With HSE06, we obtain for the Ti$_\text{W}$ defect (5-fold site) in triclinic La$_{2}$O$_{9}$W$_{2}$ (1-in-4 replacement) a calculated largest spacing between adjacent energy levels near the Fermi level of 4.900 eV and a calculated HOMO-LUMO gap of 4.900 eV.
Calculations on Fr2ScInBr6 [Fm-3m] with HSE06 yield a calculated largest spacing between adjacent energy levels near the Fermi level of 3.473 eV and a calculated HOMO-LUMO gap of 3.473 eV.
With HSE06, we obtain for cubic AlMgRhZr [No. 216] a calculated largest spacing between adjacent energy levels near the Fermi level of 0.945 eV and a calculated HOMO-LUMO gap of 0.945 eV.
Calculations on the Pt$_\text{Ta}$ defect in cubic perovskite KO$_{3}$Ta (1-in-7 replacement) with HSE03 yield a calculated largest spacing between adjacent energy levels near the Fermi level of 2.882 eV, a calculated HOMO-LUMO gap of 0.332 eV, a cell spin magnetic moment of 1 μB and a maximum local spin moment of 0.402 μB. Experimentally, undoped KO3Ta (Pm-3m) has a band gap of 3.6 eV (powder, diffuse reflectance absorption spectroscopy).
Calculations on stannite Cu$_{2}$S$_{4}$SnZn with HSE06 yield a calculated largest spacing between adjacent energy levels near the Fermi level of 1.261 eV and a calculated HOMO-LUMO gap of 1.261 eV.
Calculations on the H$_\text{i}$ (q = 0) defect in monoclinic CsIn$_{2}$O$_{2}$Rb [No. 8] (supercell of 36 atoms) with HSE06 yield a calculated largest spacing between adjacent energy levels near the Fermi level of 0.860 eV, a calculated HOMO-LUMO gap of 0.860 eV, a cell spin magnetic moment of 1 μB and a maximum local spin moment of 0.103 μB.
Calculations on the Re$_\text{Hf}$ defect in CdI2-type HfSe$_{2}$ (1-in-18 replacement) with HSE06 yield a calculated largest spacing between adjacent energy levels near the Fermi level of 1.079 eV, a calculated HOMO-LUMO gap of 1.079 eV, a cell spin magnetic moment of 3 μB and a maximum local spin moment of 2.142 μB. As measured, undoped HfSe2 (P-3m1) has a band gap of 1.1 eV.
Calculations on the Mo$_\text{Ag}$ defect in tetragonal AgInTe$_{2}$ [No. 122] (1-in-8 replacement) with HSE06 yield a calculated largest spacing between adjacent energy levels near the Fermi level of 0.410 eV and a calculated HOMO-LUMO gap of 0.000 eV. Measurements on undoped AgInTe2 (chalcopyrite, I-42d) find a band gap of 0.96 eV.